DFT results

ZrHfCN (space group Cm, No. 8), +1% isotropic strain within the (010) plane by DFT-r2SCAN → mean atomic volume 12.5 A^3/atom
cubic CsGeCl3 (space group Pm-3m, No. 221) by PW91 → mean atomic volume 30.5 A^3/atom
BPS4 (space group I222, No. 23) by PBE+D3(BJ) → mean atomic volume 21.1 A^3/atom [measured: volume = 22.15 Å³/atom (diffraction)]
PbSrZr2O6 (space group Amm2, No. 38) by DFT (LDA) → mean atomic volume 14.0 A^3/atom
NbTi2W3N6 (space group P3m1, No. 156) by PET-OMAD-S (machine-learned potential) → mean atomic volume 9.9 A^3/atom
CoCu5 (space group P4/mmm) by RPBE → mean atomic volume 12.2 A^3/atom
Sr2CoVO6 (space group P4/mmm, No. 123), pressure: 8 GPa by MACE-MPA-0 (machine-learned potential) → mean atomic volume 11.2 A^3/atom
cubic SrTiO3 (space group Pm-3m, No. 221) by SevenNet-l3i5 (machine-learned potential) → mean atomic volume 12.3 A^3/atom [measured: volume = 11.91 Å³/atom (diffraction)]
ZnTe, -1% isotropic strain within the (001) plane by WC → mean atomic volume 27.8 A^3/atom [measured: unstrained ZnTe (F-43m): volume = 28.22 Å³/atom (diffraction)]
NbSnS2Se2 (space group P3m1, No. 156), -0.8% isotropic strain within the (0001) plane by rev-vdW-DF2 → mean atomic volume 22.5 A^3/atom
ScMg2Se3F (space group P-6m2, No. 187), -1.5% isotropic strain within the (0001) plane by rSCAN → mean atomic volume 17.9 A^3/atom
Ga5AlAs6 (space group C222, No. 21), -1% isotropic strain within the (001) plane by DFT-PBE → mean atomic volume 23.7 A^3/atom
Dy2Ni21B6 (space group Fm-3m, No. 225) by DFT-PBE → mean atomic volume 10.4 A^3/atom
TaNbN2 (space group P3m1, No. 156), pressure: 5 GPa by DFT-r2SCAN → mean atomic volume 12.8 A^3/atom
AgCo3InBi (space group P-6m2, No. 187) by PET-OMat-S (machine-learned potential) → mean atomic volume 16.5 A^3/atom
Ag3Bi2SbS6 (space group P-3m1, No. 164), pressure: 6 GPa by SevenNet-0 (machine-learned potential) → mean atomic volume 20.5 A^3/atom